r2SCAN meta-GGA predicts that La4FeCuCo2Ge8 [Cm] (at 2.5 GPa) has a calculated bandgap energy of 0.0 eV.
WC predicts that Hf2CSe [P63/mmc] (+2.4% (0001) biaxial strain) has an electronic DOS in a window of about ±0.2 eV centered on the Fermi energy of 0.184 states/eV per atom.
mBEEF predicts that SbNS2Cl6 [Immm] (under an applied pressure of 4 GPa) has a calculated bandgap energy of 1.8 eV.
SCAN gives Y2WMoSi2C [Cm] (uniaxial strain ∥ [001]: +2%) an electronic DOS in a window of about ±0.2 eV centered on the Fermi energy of 0.241 states/eV per atom.
HSE06 hybrid DFT predicts that ordered CdSe0.8Te0.2 [R3m] (-0.5% (11-20) biaxial strain) has a calculated bandgap energy of 0.9 eV. In experiments on CdSe0.8Te0.2 (alloy, P63mc), the band gap is 1.56 eV (film, optical absorption).
revTPSS predicts that Ti3MoAl2 [P4/mmm] has a formation energy of -0.3 eV per atom.
r2SCAN meta-GGA predicts that trimanganese dinitride (Mn3N2) [I4/mmm] (uniaxial strain ∥ [001]: -1.5%) (remark: not the ground state) has an electronic DOS in a window of about ±0.2 eV centered on the Fermi energy of 0.558 states/eV per atom, a spin polarization near the Fermi level of 2.98 % and a largest local magnetic moment (spin contribution) of 3.062 μ_B. Experiment gives unstrained Mn3N2 (I4/mmm) an ordered moment of 3.4 μB (for Mn, 11 K, neutron powder diffraction).
DFT (PBEsol) predicts that Fe2NiB [Pnma] (applied [001]–[100] shear of +1.5%) has a nearest-neighbor distance averaged over all atoms of 2.035 Å, a shortest B–neighbor distance in the first coordination shell of 2.003 Å and a longest B–X distance (X = first-shell neighbor) of 2.225 Å.